Crystal, Symmetry, Case, Method, Remark, Highest Γ-point phonon frequency [cm-1], expt.
MgHf₂Nb, "Pmm2, No. 25", -, SevenNet-0 (machine-learned potential), without LO-TO splitting, 253, -
zinc selenide (ZnSe), "P4/nmm, No. 129", -3% isotropic strain within the (001) plane, PET-MAD-S 1.6+D3(BJ) (machine-learned potential), without LO-TO splitting, 263, "unstrained ZnSe (zincblende, F-43m): highest zone-centre phonon = 207 cm⁻¹ (Raman scattering)"
Cu₃Sn, "P6₃/mmc, No. 194", -, GGA-PBEsol, "doubtful: the k-mesh, or the interpolation on it, may be too coarse; without LO-TO splitting", 229, -
ordered InP₀.₆As₀.₄, "Imm2, No. 44", -, GGA-PBEsol, without LO-TO splitting, 328, -
ordered Ge₀.₁Si₀.₉, "I4̄, No. 82", -, PET-OMat-S (machine-learned potential), without LO-TO splitting, 499, -
magnesium metagermanate (MgGeO₃), "Cm, No. 8", -, SevenNet-0 (machine-learned potential), without LO-TO splitting, 769, "MgGeO3 (R-3): highest zone-centre phonon = 722 cm⁻¹ (powder, Raman and infrared spectroscopy)"
layered hexagonal aluminum nitride, -, -, GGA-PBE, without LO-TO splitting, 677, "AlN (F-43m): highest zone-centre phonon = 646 cm⁻¹ (film, infrared spectroscopic ellipsometry)"
Fe₂CoPtNi₄, "Pmm2, No. 25", -, EAM (force field), without LO-TO splitting, 300, -